Computed values

Formula; Symmetry; System; Functional; Remark; Result; experiment
cubic MgY3N; Pm-3m, no. 221; -1.5% biaxial strain parallel to (001); optB86b-vdW; -; mean atomic volume 22.3 Å3/atom; -
α-MgSO4; -; external pressure of 5 GPa; mBJ; -; calculated direct band gap 8.871 eV; -
tetragonal In6As5Sb; P-4m2, no. 115; -; HSE06 hybrid DFT; doubtful: it includes the strain energy of another functional's geometry; formation enthalpy -0.33 eV per atom; -
rhombohedral V2Mn3Si; R-3m, no. 166; -; DFT (PBEsol); -; minimum optical phonon frequency ω_min at the Γ point (imaginary modes negative) 139.0 cm⁻¹; -
MgScHf; P3m1; -; DFT (PBEsol); -; electron-phonon resistivity at 300 K 88.5 μΩ-cm; -
Hf4PdZn; Cmmm; -; DFT (PBEsol); -; formation enthalpy -0.36 eV per atom; -
trigonal Cd3Zn3SeTe5; P3m1, no. 156; external pressure of 1 GPa; DFT (PBEsol); -; minimum optical phonon frequency ω_min at the Γ point (imaginary modes negative) 19.07 cm⁻¹; -
tetragonal Pb2GaNbO6; P4/mmm, no. 123; -; HSE06 hybrid DFT; -; "calculated direct band gap 2.186 eV; harmonic mean of the directional hole effective masses 0.484 mₑ"; -
tetragonal Ga4GeSb2Te; I-42m, no. 121; -; MS0; doubtful: the gap is so narrow that the bands may be inverted; harmonic mean of the directional hole effective masses 0.042 mₑ; -
tetragonal Ga2SnTe; I-42d, no. 122; -; PET-OMat-S (machine-learned potential); -; "C44 24.38 GPa; Poisson's ratio (Hill) 0.270; longitudinal sound speed in the polycrystalline material 3.461 km/s; transverse elastic wave velocity in the polycrystal 1.942 km/s; Debye temperature from elastic constants 203.9 K"; -
Ac2Lu2TeS5; Amm2; -; r2SCAN meta-GGA; -; formation enthalpy -2.31 eV per atom; -
tetragonal RbMgInF4; I4mm, no. 107; -; DFT (PBEsol); -; "minimum optical phonon frequency ω_min at the Γ point (imaginary modes negative) -50.08 cm⁻¹; orientationally averaged electronic relative permittivity εr,∞ 3.021; directionally averaged long-wavelength refractive index 1.738; optical anisotropy Δn (ne − no) -0.120"; -
orthorhombic Al3As2N; Cmc21, no. 36; -; optB86b-vdW; doubtful: it includes the strain energy of another functional's geometry; formation enthalpy -0.73 eV per atom; -
orthorhombic HfTaTi2N4; Cmmm, no. 65; -; r2SCAN meta-GGA; -; electronic density of states near the Fermi level (within about 0.2 eV) 0.417 states/eV per atom; -
monoclinic W2SnSe4STe; Cm, no. 8; -; r2SCAN+rVV10; -; "average nearest-neighbor distance around S (CN = 2) 2.397 Å; average nearest-neighbor distance around Se (CN = 2) 2.584 Å"; -
rhombohedral PbCdSTe; R3m, no. 160; -; DFT (PBEsol); -; Debye temperature from elastic constants 128.4 K; -
CaCuB; P-6m2; -; PET-OMat-S (machine-learned potential); -; formation enthalpy 0.15 eV per atom; -
SrC2-II; C2/c, no. 15; -; HSE06 hybrid DFT; -; mean atomic volume 19.3 Å3/atom; volume = 19.25 Å³/atom (diffraction)
orthorhombic InGa2Zn; Pmmm, no. 47; -; HSE06 hybrid DFT; doubtful: the k-mesh, or the interpolation on it, may be too coarse; "electronic density of states near the Fermi level (within about 0.2 eV) 0.326 states/eV per atom; average vF 10.76 10⁵ m/s"; -
tetragonal Sr2SiAl7; P-4m2, no. 115; -; r2SCAN meta-GGA; -; electronic density of states near the Fermi level (within about 0.2 eV) 0.271 states/eV per atom; -
tetragonal Sc2ZrGa; P4/mmm, no. 123; -; SG4; -; minimum optical phonon frequency ω_min at the Γ point (imaginary modes negative) 126.3 cm⁻¹; -
Cu3Au-type NbIr3; -; external pressure of 2 GPa; DFT-LDA; -; calculated band gap Eg 0.00 eV; -
L12 PdCu3; Pm-3m; -; HSE06 hybrid DFT; without LO-TO splitting; top zone-centre optical mode 227 cm⁻¹; -
tetragonal Zr2PdSb3; P-4m2, no. 115; -; HISS; -; mean atomic volume 22.1 Å3/atom; -